- monoclinic Sb₂STe₂ (C2/m, #12): PBE lowest optical phonon at the zone centre (negative if imaginary) -51.30 cm⁻¹
- hcp lithium metal: PBEsol volume 20 Å³/atom; vs observed: volume = 21.34 Å³/atom (78 K, diffraction)
- orthorhombic Ga₂AsCl(100) slab (Pmn2₁, #31), slab thickness = 8.0 Å: PET-OMAD-S (machine-learned potential) surface energy 0.2 J/m2
- C49 hafnium disilicide(001) slab, slab thickness = 7.3 Å: PBEsol density of states within about 0.2 eV of the Fermi level 0.355 states/eV per atom
- trigonal In₃AsSb₂ (P3m1, #156), v_In⁰ defect (next to 4 Sb), 24-atom supercell, referenced to the pure elements: PET-OMAD-S (machine-learned potential) formation energy 2.1 eV
- rhombohedral BiSnSbTe₄ (R3m, #160), freestanding sheet, 2 ML: rev-vdW-DF2 mean electron effective mass 0.10 m_e
- 2H-molybdenum disulphide, N_S defect, 1/16 substitution: PBE+D3(BJ) lattice constant a 3.137 Å, lattice constant c 11.99 Å, mean distance from the doped site to its 3 nearest neighbours 2.001 Å, change in volume per atom -1.420 %
- RuNiAgAl2 (I4mm): PBE (remark: doubtful: it includes the strain energy of another functional's geometry) formation energy -0.4 eV/atom